First-principles data

In4AlAs3Sb2 (Imm2)
functional: r2SCAN+D4
computed band gap: 0.2 eV

Sc3Y2Al2N7 (#160)
functional: r2SCANh+SOC
computed smallest direct gap: 1.980 eV

VCu3 (#225)
functional: r2SCAN
formation energy: 0.2 eV per atom

Ag3AsO4 (#161), uniaxially strained by +1% along [11-20]
functional: HSE06
computed smallest direct gap: 1.417 eV
measured: unstrained Ag3AsO4 (P-43n): band gap 1.6 eV (powder)

NiGa2P3 (Cm)
functional: LDA
density of states within about 0.4 eV of the Fermi level: 0.496 states/eV per atom

B3N2P (#42)
functional: r2SCAN+D3(BJ)
lattice constant a: 2.704 Å
lattice constant b: 7.099 Å
lattice constant c: 14.40 Å
density: 2.197 g/cm³
mean distance to the nearest neighbour: 1.509 Å
shortest distance from P to its first shell of neighbours: 1.747 Å

BiSeBr (#11)
functional: HSE06+D3
onset of strong absorption (10 per μm): 3.188 eV
reflectance at 589 nm: 24.46 %
refractive index at 589 nm: 2.957
extinction coefficient at 589 nm: 0.000
refractive index at 193 nm: 0.939
extinction coefficient at 193 nm: 2.446

KCrSe2 (#166)
functional: WC
formation energy: -0.8 eV per atom

MnFe3Co3Pt (#25), (010) in-plane biaxial strain of +2.4%
functional: MACE-MPA-0 (machine-learned potential)
energy relative to the unstrained cell: 13.54 meV/atom
mean in-plane stress, positive in tension: 6.918 GPa

CdHgZn2Te4 (#8)
functional: HSE06@PBE
computed smallest direct gap: 1.101 eV

Fe3Cu (#221)
functional: PBEsol+SOC
magnetic moment: 1.5 μB per atom

ferrocene (C10H10Fe) (#14), pressurized to 3 GPa
functional: evGW0@r2SCAN
computed band gap: 5.0 eV

Ba4Rh2AuZn (#187)
functional: vdW-DF3-opt1
density of states within about 0.2 eV of the Fermi level: 0.838 states/eV per atom

Ba2FePbC6 (#123)
functional: PBEsol
density of states within about 0.2 eV of the Fermi level: 0.825 states/eV per atom
spin polarisation near the Fermi level: 17.72 %
largest spin moment on one atom: 1.379 μB

MnAu5 (#65)
functional: PBEsol
density of states within about 0.2 eV of the Fermi level: 0.384 states/eV per atom
spin polarisation near the Fermi level: -24.50 %
largest spin moment on one atom: 3.986 μB

LiLa2RuO6 (#14), uniaxially strained by -2% along [100]
functional: r2SCAN
largest spin moment on one atom: 2.007 μB
energy relative to the unstrained cell: 2.337 meV/atom
uniaxial stress, positive in tension: -2.928 GPa
measured: unstrained LiLa2RuO6 (P21/c): ordered moment 2.2 μB (powder, for Ru, neutron diffraction)

Mo2CrRuN4 (P3m1), P3m1 order with 4% unlike pairs
functional: r2SCAN
density of states within about 0.4 eV of the Fermi level: 0.581 states/eV per atom
energy relative to the P-3m1 order with 18% unlike pairs: 17.58 meV/atom

Au2Al2GeO6 (#12)
functional: LDA
hole mass (harmonic mean over directions): 1.838 m_e

ScPS4 (#2), (001) in-plane biaxial strain of -2.25%
functional: rev-vdW-DF2
remark: doubtful
hole mass (harmonic mean over directions): 1.186 m_e

TaTiMoPd (#99), in the HfTiMoPd lattice
functional: HSE06
density of states within about 0.2 eV of the Fermi level: 0.529 states/eV per atom
mean Fermi velocity: 4.821 10⁵ m/s

NaIn2TiCl6 (R-3)
functional: PET-OMat-S (machine-learned potential)
bulk modulus: 16 GPa

Cs2RbRhO6 (Fm-3m), -1% biaxial strain in the (001) plane
functional: r2SCAN
volume: 19 Å³ per atom

Zr2PdSi2 (#71), uniaxially strained by +1% along [010]
functional: r2SCAN
longest distance from Pd to its first shell of neighbours: 2.444 Å
mean transverse strain: -0.273 %

MgZrTe2 (#194)
functional: SOGGA11
elastic constant C33: 114.3 GPa
elastic constant C44: 45.61 GPa
Poisson's ratio (Hill average): 0.289
longitudinal speed of sound in a polycrystal: 4.314 km/s
transverse speed of sound in a polycrystal: 2.348 km/s
elastic Debye temperature: 265.7 K

orthorhombic BaSi2 (Pnma), -1.5% biaxial strain in the (010) plane
functional: PET-OMAD-S+D3(BJ) (machine-learned potential)
volume: 26 Å³ per atom
measured: unstrained BaSi2 (Pnma): volume 29.03 Å³/atom (diffraction)

Cd6Rh2Pt (#164)
functional: MACE-MPA-0 (machine-learned potential)
volume: 18 Å³ per atom

HfMoSi (#189)
functional: HSE06
density of states within about 0.2 eV of the Fermi level: 0.710 states/eV per atom

CrTiSiC3 (#156)
functional: r2SCAN
density: 3.932 g/cm³
mean distance to the nearest neighbour: 1.928 Å
lattice constant a: 3.166 Å
lattice constant c: 7.975 Å
mean distance from the Cr site to its 4 nearest neighbours: 1.944 Å

MoPd8 (#139), (001) in-plane biaxial strain of -0.75%
functional: r2SCAN
computed band gap: 0.0 eV

Pt2Pd3 (#139)
functional: HSE06
formation energy: 0.0 eV per atom

LuCo3CuC (#191)
functional: PET-OMat-S (machine-learned potential)
volume: 12 Å³ per atom

W3Pd2 (#139)
functional: LDA
density of states within about 0.2 eV of the Fermi level: 0.751 states/eV per atom